Formula	Space group	System	Method	Remark	Result	measured
Sn2GeTe3	P-3m1, No. 164	+2% biaxial strain in the (11-20) plane	PBEsol	doubtful	strain energy Es 6.549 meV/atom	-
SnSiO4	F-43m, No. 216	-	AM05	-	calculated VBM–CBM gap 2.55 eV	-
anti-Ruddlesden-Popper Ca4P2O	-	-	LDA	-	Voigt–Reuss–Hill shear modulus 49.04 GPa; Young's modulus E in the Hill approximation 119.2 GPa; single-crystal elastic constant C11 157.0 GPa; single-crystal elastic constant C12 22.28 GPa; single-crystal elastic constant C13 32.89 GPa	-
ZnSiO3	Imm2	+1.2% uniaxial strain along [100]	PBEsol	-	calculated VBM–CBM gap 2.55 eV	-
2H-SiC	P63mc, No. 186	at 10 GPa	optB88-vdW	-	calculated VBM–CBM gap 2.41 eV	SiC (2H, P63mc) at ambient pressure: band gap = 3.3 eV
SiO2	Cm	-	non-SCC DFTB (tight binding)	-	V/N 17.5 Å³/atom	volume = 18.43 Å³/atom (298 K, diffraction)
PbSnSe2Te	R3m, No. 160	-	r²SCAN+rVV10	-	density of states within about 0.2 eV of the Fermi energy 0.328 states/eV per atom	-
RbCuScN2	P-4m2, No. 115	-	PET-OMat-S (machine-learned potential)	-	Voigt–Reuss–Hill shear modulus 12.60 GPa; Young's modulus E in the Hill approximation 34.99 GPa; single-crystal elastic constant C11 101.8 GPa; single-crystal elastic constant C12 72.60 GPa; single-crystal elastic constant C13 18.76 GPa; single-crystal elastic constant C33 74.92 GPa	-